{"formula": "NiCo2", "sg": "Cm, no. 8", "case": "+3% [001] uniaxial strain, lateral dimensions fixed", "xc": "vdW-DF-cx", "calculated bandgap [eV]": 0.00}
{"formula": "FeNi", "sg": "P-6m2, no. 187", "case": "[1-100]–[0001] shear strain: +3%", "xc": "PBE", "mean density of states in a window of roughly ±0.2 eV centred on EF [states/eV per atom]": 0.891, "mean carrier speed at the Fermi energy [10⁵ m/s]": 3.249, "spin polarisation in the vicinity of the Fermi level [%]": -45.74, "highest spin magnetic moment among all atomic sites [μB]": 2.439, "experiment": "unstrained Fe0.5Ni0.5 (alloy, Fm-3m): ordered moment 2.6 μB (for Fe, neutron diffraction and magnetometry)"}
{"formula": "In3CoY8", "sg": "P6_3mc, no. 186", "xc": "PBE", "cell length a [Å]": 10.39, "c-axis lattice parameter [Å]": 7.054, "experiment": "a = 10.368, c = 7.007 Å (X-ray powder diffraction)"}
{"formula": "ordered CuS0.5Se0.5", "sg": "P3m1, no. 156", "xc": "SevenNet-l3i5 (machine-learned potential)", "remark": "without LO-TO splitting", "highest optical phonon frequency at Γ [1/cm]": 349}
{"formula": "MnGe2", "sg": "I4/mcm", "xc": "PBE", "total magnetic moment per atom [μB per atom]": 0.52}
{"formula": "LaK3I6", "sg": "Fm-3m, no. 225", "xc": "HSE06@PBE", "calculated smallest valence-to-conduction band gap at the same k-point [eV]": 4.035}
{"formula": "Fe2Au3Ni3", "sg": "Pmmm", "xc": "EAM (force field)", "remark": "without LO-TO splitting", "highest optical phonon frequency at Γ [1/cm]": 225}
{"formula": "L12 PtNi3", "xc": "PBEsol", "total magnetic moment per atom [μB per atom]": 0.60, "experiment": "saturation moment per atom 0.38 μB (Cu3Au type (L1_2), ordered, annealed, ordered; extrapolated to 0 K)"}
{"formula": "Se", "sg": "P3_121, no. 152", "xc": "PBE+D3(BJ)", "cell length a [Å]": 4.066, "c-axis lattice parameter [Å]": 5.131, "ρ_calc [g/cm^3]": 5.356, "nearest-neighbor distance averaged over all atoms [Å]": 2.441, "shortest center-to-vertex distance in the Se coordination polyhedron [Å]": 2.441, "longest Se–neighbour distance in the first coordination sphere [Å]": 2.441, "experiment": "a = 4.364, c = 4.959 Å (trigonal A8, 298 K), density 4.81 g/cm³ (hexagonal chains, 298 K)"}
{"formula": "NiPd2PtSi4", "sg": "Pm, no. 6", "case": "+3% (001) biaxial strain, out-of-plane dimension fixed", "xc": "PBE", "mean density of states in a window of roughly ±0.2 eV centred on EF [states/eV per atom]": 0.271}
{"formula": "Si11C", "sg": "Pm, no. 6", "case": "under biaxial strain of -1% in the (001) plane", "xc": "SCAN", "mean density of states in a window of roughly ±0.4 eV centred on EF [states/eV per atom]": 0.046}
{"formula": "SnZrHf2S8", "sg": "I-42m, no. 121", "xc": "HSE06@PBE", "calculated bandgap [eV]": 1.94}